{"formula": "Al2NP", "sg": "R3m", "case": "uniaxial [1-100] strain of +1.6%", "xc": "r2SCAN+D3(BJ)-ATM", "lowest ω_opt(Γ) (< 0 if imaginary) [cm-1]": 161.7}
{"formula": "PbSSeSn", "sg": "R3m", "case": "shear strain of +4.5% between the [1-100] and [0001] directions", "xc": "PET-OMat-S (machine-learned potential)", "ΔE vs. the undeformed cell [meV atom⁻¹]": 5.512, "shearing stress (τ) [GPa]": 1.511}
{"formula": "A15 Nb3Pt", "sg": "Pm-3n", "xc": "LAK", "mean density of states in a window of roughly ±0.2 eV centred on EF [states/eV per atom]": 1.174}
{"formula": "F6PbSnTl2", "sg": "P4/mmm", "xc": "SevenNet-0 (machine-learned potential)", "remark": "without LO-TO splitting", "highest-frequency Γ mode without LO–TO splitting [cm-1]": 368}
{"formula": "CaCl3Tl", "sg": "Pm-3m", "case": "keeping the CsCaCl3 lattice", "xc": "MACE-MPA-0 (machine-learned potential)", "arithmetic mean of the Voigt and Reuss shear moduli [GPa]": 10.07, "E_Hill [GPa]": 25.92, "C11 [GPa]": 44.68, "C12 [GPa]": 8.09, "C44 [GPa]": 6.59, "Poisson's ratio (Voigt–Reuss–Hill average)": 0.287}
{"formula": "6H-SiC", "sg": "P63mc", "case": "+1% biaxial strain in the (0001) plane", "experimental value": "SiC (6H, P63mc): hole mass 1 m_e (p-type, Hall measurements)", "xc": "PBEsol+D3(BJ)", "direction-averaged hole mass mh (harmonic mean) [m_e]": 0.608}
{"formula": "N3NbZr2", "sg": "P-3m1", "xc": "GGA-PBEsol", "mean density of states in a window of roughly ±0.2 eV centred on EF [states/eV per atom]": 0.377}
{"formula": "AsSSbTe2", "case": "ultrathin sheet, in-plane εxx = εyy = +1%", "xc": "PBE0@PBE", "CBM depth below vacuum [eV]": 3.96}
{"formula": "Hg4Mg4S5Se3", "sg": "R3m", "xc": "PET-OMat-S (machine-learned potential)", "C44 [GPa]": 14.61, "Poisson's ratio (Voigt–Reuss–Hill average)": 0.348, "polycrystalline longitudinal sound velocity [km s⁻¹]": 3.692, "transverse wave speed cT in a polycrystalline solid [km s⁻¹]": 1.781, "Debye temperature derived from elastic moduli [K]": 200.2}
{"formula": "ordered AgCl0.8Br0.2", "sg": "I4/mmm", "xc": "PBEsol0", "computed energy band gap [eV]": 2.46}
{"formula": "NbO4W", "sg": "Cmmm", "xc": "PBE+U", "mean density of states in a window of roughly ±0.2 eV centred on EF [states/eV per atom]": 0.498}
{"formula": "MnO7Sb2Zn", "sg": "C2", "case": "uniaxial [010] strain of +1.6%", "xc": "GGA-PBE", "volume per atom [A^3/atom]": 15.1}
{"formula": "O6PbSrTi2", "sg": "P4/mmm", "case": "(001) plane strained biaxially by -0.75%", "xc": "PET-MAD-S 1.6 (machine-learned potential)", "ΔE vs. the undeformed cell [meV atom⁻¹]": 1.517, "mean in-plane stress (negative in compression) [GPa]": -2.735}
{"formula": "AlGa3InSb5", "sg": "R3m", "case": "(0001) plane strained biaxially by +1%", "xc": "revTPSS", "ΔE vs. the undeformed cell [meV atom⁻¹]": 1.831, "mean in-plane stress (negative in compression) [GPa]": 1.018}
{"formula": "Cd2Te3Zn", "sg": "P-3m1", "xc": "GGA-PBE", "formation energy from the elements [eV per atom]": -0.23}
{"formula": "ordered Sn0.3Si0.7", "sg": "I-4m2", "xc": "GGA-PBEsol", "volume per atom [A^3/atom]": 23.8}
{"formula": "MoN2Ta", "sg": "P6_3/mmc", "case": "(10-10)-plane biaxial strain: +1.5%, cell clamped out of plane", "xc": "r²SCAN", "mean density of states in a window of roughly ±0.2 eV centred on EF [states/eV per atom]": 0.257, "ΔE vs. the undeformed cell [meV atom⁻¹]": 12.86, "mean in-plane stress (negative in compression) [GPa]": 12.93}
{"formula": "ordered Ga0.2Al0.8As", "sg": "Cm", "xc": "HSE06@PBE", "computed energy band gap [eV]": 2.07}
{"formula": "tetragonal BaTiO3", "sg": "P4mm", "case": "+2.4% uniaxial strain along [110]", "experimental value": "unstrained BaTiO3 (P4mm): volume 12.81 Å³/atom (298 K, diffraction)", "xc": "GGA-PBEsol", "volume per atom [A^3/atom]": 12.9}
{"formula": "ordered In0.5Al0.5P", "sg": "P-4m2", "case": "(001) plane strained biaxially by +2%", "xc": "PET-OMAD-S (machine-learned potential)", "ΔE vs. the undeformed cell [meV atom⁻¹]": 5.386, "mean in-plane stress (negative in compression) [GPa]": 1.836}
{"formula": "LuO4Ta", "sg": "I-4m2", "xc": "GGA-PBEsol", "remark": "doubtful", "electron effective mass m* [m_e]": 0.48}
{"formula": "HfNbSe4", "case": "ultrathin sheet", "xc": "GGA-PBE", "remark": "doubtful", "mean density of states in a window of roughly ±0.2 eV centred on EF [states/eV per atom]": 0.427}
{"formula": "InN3ScY", "sg": "C2/m", "xc": "r²SCAN", "electron effective mass m* [m_e]": 0.41}
{"formula": "CdMoO6Te", "case": "ultrathin sheet, in-plane εxx = εyy = +1%", "xc": "HSE06@PBE", "ionization energy [eV]": 8.70}